Calculated properties

Li2Sc2CO2 [R-3m, rhombohedral] by PBEsol → ΔEf -1.93 eV per atom
TaCOF7 [Cm, monoclinic] by rev-vdW-DF2 → ΔEf -2.61 eV per atom
MoO3 [Ama2, orthorhombic] by r2SCAN+U → ΔEf -1.86 eV per atom [measured: MoO3 (Pnma): formation enthalpy -760 kJ/mol, or -1.97 eV/atom]
Sc2Te3 [Fddd] by HSE06 → ΔEf -1.45 eV per atom
ScHfCo4 [F-43m] by r2SCAN → ΔEf -0.27 eV per atom
TaVN2 [P-6m2] by r2SCAN → ΔEf -1.29 eV per atom
WO2 [Fm-3m, cubic] by r2SCAN+U → ΔEf -2.03 eV per atom [measured: WO2 (P21/c): formation enthalpy -589.6 kJ/mol (298 K, Kubaschewski thermochemical tables)]
Lu4Al2O9 [P21/c, monoclinic] by r2SCAN → ΔEf -3.66 eV per atom
V2Mn5Co2Al3 [I-4m2] by r2SCAN → ΔEf -0.31 eV per atom
In3SbTe3 [Cm, monoclinic] by r2SCAN+rVV10 → ΔEf -0.35 eV per atom
InSnTe2 [R-3m, rhombohedral] by rev-vdW-DF2 → ΔEf -0.29 eV per atom
WO3 [P63/mcm] by r2SCAN → ΔEf -2.30 eV per atom [measured: WO3 (monoclinic, P21/c): formation enthalpy -842.7 kJ/mol, or -2.184 eV/atom (298 K)]
C49 TiSi2 [Cmcm] by r2SCAN → ΔEf -0.55 eV per atom [measured: TiSi2 (Fddd): formation enthalpy -160 kJ/mol (mass spectrometry)]
CaAg7Al5 [Imm2, orthorhombic] by r2SCAN+rVV10 → ΔEf -0.17 eV per atom
SrPb2O [I4/mmm, tetragonal] by r2SCAN+rVV10 → ΔEf -1.47 eV per atom
ScBeSi [P-6m2, hexagonal] by r2SCAN → ΔEf -0.63 eV per atom
Ca3Cr2O8 [C2/c, monoclinic] by HSE06 → ΔEf -2.41 eV per atom
CaCrP2O7 [P21/c, monoclinic] by r2SCAN+U → ΔEf -2.72 eV per atom
BOF [Pnma, orthorhombic] by r2SCAN → ΔEf -2.73 eV per atom [measured: B3O3F3 (phase not stated): formation enthalpy -2454 kJ/mol, or -2.826 eV/atom (298.15 K, solution calorimetry)]
Mg3N [R-3c, rhombohedral] by PBEsol → ΔEf -0.24 eV per atom
Rb3C6F2 [P-3m1, trigonal] by r2SCAN → ΔEf -1.06 eV per atom
Sm2Zn(SO4)2(TeO3)2 [P-1, triclinic] by r2SCAN → ΔEf -2.07 eV per atom
LiCrO2 [Fd-3m] by r2SCAN+U → ΔEf -2.41 eV per atom
Ca2Bi2Te5 [P-3m1, trigonal] by r2SCAN+rVV10 → ΔEf -0.99 eV per atom
ordered Mg0.5Zn0.5Ru [I4/mmm, tetragonal] by r2SCAN → ΔEf 0.12 eV per atom
ordered Sn0.2Ge0.8Te [R3m, rhombohedral] by r2SCAN+rVV10 → ΔEf -0.08 eV per atom
Ba3CaAlO4(AsO4) [Pc, monoclinic] by r2SCAN → ΔEf -2.83 eV per atom
BaB2C16 [Cmmm] by r2SCAN → ΔEf -0.11 eV per atom
CsMgP7 [P212121] by r2SCAN+rVV10 → ΔEf -0.36 eV per atom
Ti2Ge2N5 [P-3m1, trigonal] by r2SCAN → ΔEf -0.92 eV per atom
WTeSe [Pnma, orthorhombic], no spin by HSE06+D3 → ΔEf -0.35 eV per atom
ordered Zr0.25Ti0.75O2 [P2/c, monoclinic] by HSE06 → ΔEf -3.29 eV per atom